Computed values

compound, space group, system, theory, computed energy band gap [eV], experimental value
TaWIrPt5, No. 38, -, DFT-PBEsol, 0.00, -
SiSn, No. 156, -, hybrid DFT (HSE06), 1.04, -
beta-sodium tetrathioantimonate, -, -, hybrid DFT (HSE06), 3.01, -
VRe, No. 11, -, BLYP, 0.00, -
Mn3Bi, No. 63, -, MS-PBEl, 0.00, -
Na4Li4HfTiO8, No. 2, -, LAK, 3.40, -
CAuClSe, No. 63, -1% equibiaxial strain in (010), rVV10, 1.48, -
Sr2Cu2Al, R-3m, +2.4% biaxial strain in the (0001) plane, hybrid DFT (HSE06), 0.00, -
pyrochlore lead metastannate, -, pressurized to 2 GPa, DFT-PBEsol, 0.00, "PbSnO3 (Fd-3m) at ambient pressure: band gap = 2.8 eV (powder, UV-vis diffuse reflectance)"
NaCl-type zinc(II) sulfide, -, -, hybrid DFT (HSE06), 0.74, ZnS (phase not stated): band gap = 3.8 eV (298 K)
In4GaAs3Sb2, No. 44, +2.25% equibiaxial strain in (010), hybrid DFT (HSE06), 0.00, -
CdSc2SnO6, No. 146, in the unit cell of MgSc2SnO6, DFT-PBEsol, 2.93, -
BaZn2, No. 15, -, hybrid DFT (HSE06), 0.00, -
Ni5Co2Sn, No. 139, pressurized to 5 GPa, hybrid DFT (HSE06), 0.00, -
CuAu-type silver indium disulfide, -, -, hybrid DFT (HSE06), 1.32, AgInS2 (phase not stated): band gap = 1.9 eV
Ag2HgGeSOTe2, P1, -, optPBE-vdW, 0.00, -